{"formula": "Ca₈Pd₃Au", "sg": "P422", "xc": "DFT-PBEsol", "volume [Å³/atom]": 26.9}
{"formula": "Ti₆In₂P", "sg": "P-62m", "xc": "PET-OMat-S (machine-learned potential)", "lowest optical phonon at the zone centre (negative if imaginary) [cm⁻¹]": 104.3}
{"formula": "CuTl3P2Te2", "sg": "P-4m2", "case": "on the lattice of CuIn3P2Te2", "xc": "TASK", "calculated band gap [eV]": 0.00}
{"formula": "Zr2C", "sg": "Fd-3m", "case": "on the lattice of Ti2C", "xc": "DFT-r2SCAN", "density of states within about 0.4 eV of the Fermi level [states/eV per atom]": 0.525}
{"formula": "MgGeN₂ (magnesium germanium nitride)", "sg": "I-42d", "xc": "PET-OMAD-S (machine-learned potential)", "bulk modulus [GPa]": 151}
{"formula": "r-boron nitride", "case": "-1% uniaxial strain along [11-20]", "xc": "rev-vdW-DF2", "volume [Å³/atom]": 8.8, "experiment": "unstrained BN (F-43m): volume 5.91 Å³/atom (diffraction)"}
{"formula": "ordered Si₀.₅Ge₀.₅", "sg": "P3m1", "case": "+4.5% biaxial strain in the (0001) plane", "xc": "DFT-r2SCAN", "remark": "without LO-TO splitting", "top optical phonon [cm-1]": 397, "experiment": "Si0.5Ge0.5 (diamond-type random alloy, Fd-3m): highest zone-centre phonon 490 cm⁻¹ (film, 300 K, Raman scattering)"}
{"formula": "A-type yttrium(III) oxide", "sg": "P-3m1", "case": "+0.8% biaxial strain in the (0001) plane", "xc": "DFT-PBEsol", "energy relative to the unstrained cell [meV/atom]": 1.413, "mean in-plane stress, positive in tension [GPa]": 2.284}
{"formula": "Sc3Te2Se", "sg": "P-3m1", "case": "-4.5% uniaxial strain along [0001]", "xc": "rev-vdW-DF2", "density of states within about 0.2 eV of the Fermi level [states/eV per atom]": 0.725, "energy relative to the unstrained cell [meV/atom]": 8.228, "uniaxial stress, positive in tension [GPa]": -2.467}
{"formula": "Sn2HfSiO6", "sg": "R3", "case": "-3% biaxial strain in the (0001) plane, other dimensions held", "xc": "SCAN", "calculated smallest direct gap [eV]": 3.338}
{"formula": "LiBrF₄", "sg": "I-4", "xc": "rev-vdW-DF2", "calculated smallest direct gap [eV]": 3.295}
{"formula": "ordered GeS₀.₅Se₀.₂₅Te₀.₂₅", "sg": "C2/m", "xc": "PET-OMat-S (machine-learned potential)", "volume [Å³/atom]": 22.5}
{"formula": "Cd2AsI", "sg": "I-42d", "case": "at 2 GPa", "xc": "vdW-DF3-opt2", "volume [Å³/atom]": 32.3}
{"formula": "Al₃AsSb₂", "sg": "P6₃mc", "xc": "PET-OMat-S (machine-learned potential)", "remark": "without LO-TO splitting", "top optical phonon [cm-1]": 353}
{"formula": "Mo2IrSi3", "sg": "P4/mmm", "case": "+3% biaxial strain in the (110) plane, other dimensions held", "xc": "PET-OMat-S (machine-learned potential)", "remark": "without LO-TO splitting", "top optical phonon [cm-1]": 298}
{"formula": "Sr₃Sb₂O₈", "sg": "R-3m", "xc": "DFT-HSE06", "energy of formation [eV/atom]": -2.17}
{"formula": "BaBe₂Sb₂", "sg": "I4/mmm", "xc": "DFT-HSE06", "remark": "doubtful", "calculated band gap [eV]": 0.21}
{"formula": "Mg₃Pd₄Al₂", "sg": "P-3m1", "xc": "PET-MAD-S 1.6 (machine-learned potential)", "lowest optical phonon at the zone centre (negative if imaginary) [cm⁻¹]": 78.73}
{"formula": "MgPbF6", "sg": "Fm-3m", "xc": "WC", "remark": "doubtful", "hole mass (harmonic mean over directions) [m_e]": 2.947}
{"formula": "Ti2Se", "sg": "P63/mmc", "case": "-1.2% biaxial strain in the (0001) plane", "xc": "DFT-PBEsol", "remark": "without LO-TO splitting", "top optical phonon [cm-1]": 332}
{"formula": "Ca3Hf2PbO9", "sg": "P-3m1", "xc": "DFT-PBEsol", "remark": "without LO-TO splitting", "top optical phonon [cm-1]": 834}
{"formula": "BiSbAlS₄Cl", "sg": "Cm", "xc": "SevenNet-l3i5+D3(BJ) (machine-learned potential)", "shear modulus (Hill average) [GPa]": 22.82, "Young's modulus (Hill average) [GPa]": 57.39, "Poisson's ratio (Hill average)": 0.258, "longitudinal speed of sound in a polycrystal [km/s]": 3.714, "transverse speed of sound in a polycrystal [km/s]": 2.122, "elastic Debye temperature [K]": 253.0}
{"formula": "Tl₂Pb₂S₃", "sg": "C2/m", "case": "+1% biaxial strain in the (001) plane", "xc": "r2SCAN+rVV10+SOC", "calculated band gap [eV]": 0.43}
{"formula": "Mn₂InGa₂", "sg": "Cmmm", "xc": "DFT-PBEsol", "remark": "not the ground state", "longitudinal speed of sound in a polycrystal [km/s]": 4.043, "transverse speed of sound in a polycrystal [km/s]": 2.078, "elastic Debye temperature [K]": 279.6}
{"formula": "Ti₆Si₂P", "sg": "P-62m", "xc": "PET-OMat-S (machine-learned potential)", "shear modulus (Hill average) [GPa]": 86.54, "Young's modulus (Hill average) [GPa]": 217.2, "elastic constant C11 [GPa]": 270.3, "elastic constant C12 [GPa]": 98.63, "elastic constant C13 [GPa]": 95.55, "elastic constant C33 [GPa]": 216.8}
{"formula": "Mg3Y2Hf", "sg": "P4/mmm", "xc": "DFT-PBEsol", "bulk modulus [GPa]": 51}
{"formula": "ScHBrI", "sg": "P63mc", "xc": "r2SCAN+D3(BJ)", "energy of formation [eV/atom]": -1.49}
{"formula": "SrPtO₃", "sg": "Cmcm", "xc": "DFT-r2SCAN", "remark": "doubtful", "hole mass (harmonic mean over directions) [m_e]": 1.929}
{"formula": "Hf2CN4", "sg": "P-3m1", "case": "-2% uniaxial strain along [0001]", "xc": "DFT (LDA)", "volume [Å³/atom]": 11.7}
{"formula": "IrRh₂Zn", "sg": "Cmmm", "xc": "MACE-MPA-0 (machine-learned potential)", "remark": "without LO-TO splitting", "top optical phonon [cm-1]": 212}
{"formula": "ordered In₀.₇₅Al₀.₂₅As", "sg": "I-42m", "xc": "DFT-PBEsol", "volume [Å³/atom]": 26.7}
{"formula": "CaCuTeF", "sg": "P4/nmm", "case": "-1.5% biaxial strain in the (001) plane", "xc": "r2SCANh", "calculated band gap [eV]": 2.72}